Computed values

Compound, Space group, System, expt., Functional, Remark, Computed band gap [eV]
PbSbO2I, "Cmmm, orthorhombic", -, "PbSbO2I (alloy, I4/mmm): band gap 2.48 eV (UV/Vis diffuse reflectance)", HSE06, -, 2.35
Pt2OI2, "I41/amd, tetragonal", -, -, PBE, -, 0.00
Bi2Si2O7, "P21/c, monoclinic", -, -, DD-r²SCANH with spin-orbit coupling, -, 4.53
NiMnS2, "Pna21, orthorhombic", -, -, r²SCAN+rVV10, -, 0.33
Sr3CuZnP3, "R3, rhombohedral", -, -, HSE06, -, 0.67
Mn9O10, Cm, -, -, r²SCAN+U, -, 0.29
Ni3Pd4H2, "I-4m2, tetragonal", -, -, r2SCAN, -, 0.00
CdZn(OH)4, "Pc, monoclinic", -, -, r²SCAN+D4, -, 2.50
LiMgAlF6, P312, -, -, HSE06, -, 10.20
CsLi3TiS4, "R3m, rhombohedral", -, -, r²SCANh, -, 3.91
LiTiPtIn, "F-43m, cubic", -, -, HSE06, -, 1.36
Hf2GeO6, I41/a, -, -, HSE06, -, 6.21
LiAgY2Te4, "P3m1, trigonal", -, -, HSE06, -, 1.47
K2Nb2O5S, "P4mm, tetragonal", -, -, HSE06, -, 2.25
Ca3Bi2, "Cmc21, orthorhombic", -, -, r²SCAN+rVV10, -, 0.81
ScCrS3, "P6322, hexagonal", -, -, HSE06+D3, -, 1.95
Mn2Be17, "R-3m, rhombohedral", -, -, r2SCAN, -, 0.00
Ni4GaSi, Pmn21, -, -, PBEsol, -, 0.00
NbI3Br, "C2/m, monoclinic", -, -, HSE06, -, 1.41
RbBiF4, "P4/mmm, tetragonal", -, -, HSE06, -, 4.88
Tb2Rh2CuBe, "C2/m, monoclinic", -, -, r2SCAN, 4f levels left out, 0.00
NbRh2Zn, "Pmmn, orthorhombic", spin-paired calculation, -, r2SCAN, -, 0.00
Ca4Nb2O9, "P3, trigonal", -, -, r2SCAN, -, 3.92
KSbSe2, "P-1, triclinic", -, -, HSEsol, -, 2.05